## Ga$_{4}$Al$_{3}$N$_{3}$P$_{4}$ (No. 8), neutral vacancy on the Al sublattice (VAl) (next to 1 N), 42-atom cell, from the pure elements
r2SCAN+D4 results
remark: doubtful: it includes the strain energy of another functional's geometry
defect formation energy: 4.09 eV

## Hf$_{4}$RhPd$_{3}$ (No. 6), Pd-site Au (AuPd) (site 2 of 3), 1 in 12
PBEsol results
density of states within about 0.4 eV of the Fermi level: 0.766 states/eV per atom

## PdRh$_{2}$S$_{4}$ (No. 141), neutral S-on-Rh antisite (SRh), 28-atom cell, from the pure elements
HSE06 results
remark: doubtful: it includes the strain energy of another functional's geometry
defect formation energy: 2.80 eV

## Mg3Nb6O11 (P-3m1), Sc substituting for Mg (4-fold site), 1 in 6
r²SCAN results
remark: doubtful
substitution energy: -0.97 eV

## MnAlF$_{5}$ (No. 63), Mn-site Cu (CuMn), 1 in 6
r²SCAN results
remark: doubtful: the moment doesn't fit the electron count, so bands are partly filled on this k-mesh
net spin moment of the cell: 25.86 μB
largest spin moment on one atom: 4.360 μB

## Ti$_{2}$Si (No. 140), (100)-oriented surface, 6.1 Å film
r²SCAN results
work function: 2.93 eV

## TaSn (No. 198), (001)-oriented surface, 10.8 Å film
rMS-RPBEl results
calculated band gap: 0.00 eV

## Sb$_{2}$S$_{3}$, neutral vacancy on the Sb sublattice (VSb) (3-fold site) in a sheet, 30-atom cell
PBEsol results
remark: doubtful: the cell isn't fully relaxed
ionization energy: 5.53 eV

## Cs$_{2}$VCl$_{4}$Br$_{2}$ (No. 139)
MACE-MPA-0 (machine-learned potential) results
elastic constant C44: 4.73 GPa
Poisson's ratio (Hill average): 0.233
longitudinal speed of sound in a polycrystal: 2.044 km/s
transverse speed of sound in a polycrystal: 1.206 km/s
elastic Debye temperature: 121.5 K

## ordered Cd$_{0.4}$Hg$_{0.2}$Zn$_{0.4}$S (No. 8), (010)-oriented surface, 6.0 Å film
HSEsol results
ionization energy: 6.46 eV

## SrAuAl$_{6}$ (No. 123)
HSEsol+SOC results
density of states within about 0.4 eV of the Fermi level: 0.190 states/eV per atom

## ordered PdGeSe$_{0.75}$S$_{0.25}$ (No. 1)
PET-OMat-S (machine-learned potential) results
energy of formation: -0.41 eV/atom

## chalcopyrite ZnSnAs$_{2}$, Zn-site Ge (GeZn), 1 in 8
OFR2 results
remark: doubtful: it includes the strain energy of another functional's geometry
substitution energy: 1.76 eV

## YZrN$_{2}$ (No. 123), neutral vacancy on the Y sublattice (VY), 32-atom cell
PBEsol results
density of states within about 0.4 eV of the Fermi level: 0.173 states/eV per atom

## EuIrSn$_{2}$ (No. 63), (010)-oriented surface, 16.5 Å film
CHGNet 0.3.0 (machine-learned potential) results
surface energy: 0.32 J/m2

## Ca$_{2}$Rh (No. 225), Rh-site Pt (PtRh), 1 in 16
r²SCAN results
substitution energy: -1.69 eV

## Ag$_{2}$La$_{4}$HgSn (No. 47)
OFR2 results
energy of formation: -0.47 eV/atom

## FePdP (No. 129)
SevenNet-l3i5 (machine-learned potential) results
lowest optical phonon at the zone centre (negative if imaginary): 97.55 cm⁻¹

## Cs$_{2}$TaI$_{6}$ (No. 225)
PBEsol results
Poisson's ratio (Hill average): 0.267
longitudinal speed of sound in a polycrystal: 1.953 km/s
transverse speed of sound in a polycrystal: 1.101 km/s
elastic Debye temperature: 106.0 K

## MgPdF$_{6}$ (No. 148), Mg-site Na (NaMg), 1 in 4
r²SCAN results
lattice constant a: 4.981 Å
lattice constant c: 13.71 Å
mean distance from the doped site to its 6 nearest neighbours: 2.177 Å
change in volume per atom: 2.393 %

## ordered Cd$_{0.6}$Zn$_{0.4}$Te (No. 8)
HISS results
calculated band gap: 2.09 eV
lab value: Cd0.6Zn0.4Te (alloy, F-43m): band gap = 1.84 eV (film, 4.5 K, exciton photoluminescence plus binding energy)

## BaMgSi (No. 62), (010)-oriented surface, 9.5 Å film
r²SCAN results
calculated smallest direct gap: 0.450 eV

## TiMo$_{2}$Se$_{6}$ (No. 156), Se-site Te (TeSe) (site 6 of 6), 1 in 24
HISS results
remark: doubtful: the average over energy may be far from the value at the Fermi level itself, and can even change the other way
density of states within about 0.4 eV of the Fermi level: 0.073 states/eV per atom

## CaAuAs (No. 187)
rev-vdW-DF2 results
remark: doubtful: it includes the strain energy of another functional's geometry
energy of formation: -0.83 eV/atom

## SnS (Cmc21)
r2SCAN+rVV10 results
volume: 24.7 Å³/atom
lab value: SnS (Pnma): volume = 24.19 Å³/atom (diffraction)

## SnPt$_{2}$SSe$_{5}$ (No. 156)
HSE06+D3(BJ) results
calculated widest gap near the Fermi level: 0.545 eV
calculated gap between filled and empty levels: 0.545 eV

## fergusonite YTaO$_{4}$ (No. 15), Ta-site Ba (BaTa), 1 in 4
DD-RSH-CAM results
calculated widest gap near the Fermi level: 1.968 eV
calculated gap between filled and empty levels: 0.988 eV
net spin moment of the cell: 3 μB
largest spin moment on one atom: 0.693 μB
lab value: undoped YTaO4 (C2/c): band gap = 5.0 eV (transmittance)

## 1T-PtS$_{2}$ (No. 164)
HSE06+D3(BJ) results
calculated widest gap near the Fermi level: 1.313 eV
calculated gap between filled and empty levels: 1.313 eV
lab value: band gap = 0.7 eV (powder, quoted from Hulliger)

## La$_{2}$IrRhB$_{2}$N$_{2}$ (No. 115), (001)-oriented surface, 15.0 Å film
rev-vdW-DF2 results
remark: doubtful: it includes the strain energy of another functional's geometry
surface energy: 1.19 J/m2

## Na$_{2}$PdNiO$_{4}$ (No. 10)
BLYP results
density of states within about 0.4 eV of the Fermi level: 0.322 states/eV per atom
spin polarisation near the Fermi level: 29.44 %
largest spin moment on one atom: 1.457 μB

## In$_{2}$Al$_{2}$NAs$_{3}$ (No. 38), In-site Cd (CdIn) (next to 2 As and 2 N), 25% Cd
r2SCAN+D4 results
density of states within about 0.4 eV of the Fermi level: 0.238 states/eV per atom

## ZrTaO$_{4}$ (No. 14), (001)-oriented surface, 10.5 Å film
PBEsol results
surface energy: 1.15 J/m2